α-Tb / rev-vdW-DF2 / bulk modulus 42 GPa [lab value: bulk modulus 38.7 GPa (α, 298 K)]
tetragonal MoVO₅ in P4/n / r²SCAN+D4 (remark: in its own antiferromagnetic order) / magnetic moment 0.00 μB/atom
KTA (KTiO₅As) / HSE06+D3 / static dielectric constant 18.3 [lab value: static permittivity 18]
C14 Laves phase Mn₂Hf / r²SCAN, corrected for spin-orbit coupling / formation energy -0.20 eV/atom [lab value: formation enthalpy -60.9 kJ/mol (powder, high-temperature direct synthesis calorimetry)]
ZrSiS in P4/nmm / r²SCAN, harmonic (remark: without LO-TO splitting) / highest zone-center phonon 345 cm-1 [lab value: highest zone-centre phonon 347 cm⁻¹ (tetragonal PbFCl-type, single crystal, 300 K, Raman spectroscopy)]
Ti3AlC2 in P63/mmc / r²SCAN+rVV10 (remark: without LO-TO splitting) / highest zone-center phonon 677 cm-1 [lab value: highest zone-centre phonon 663 cm⁻¹ (by Raman scattering)]
T′-CuNd₂O₄, lattice parameters and atomic positions from r2SCAN+U / r²SCAN+U with independent particles and HSE06's gap, at 589 nm / refractive index 2.27 / birefringence 0.383
B2 AgMg in Pm-3m / r²SCAN+D3 / isotropic shear modulus 35.0 GPa / isotropic Young's modulus 91.1 GPa / isotropic Poisson's ratio 0.301 / elastic constant C11 97.0 GPa / elastic constant C12 65.9 GPa / elastic constant C13 65.9 GPa [lab value: C11 83.8 GPa (beta', single crystal, 300 K), C12 57.65 GPa (beta', single crystal, 200 K)]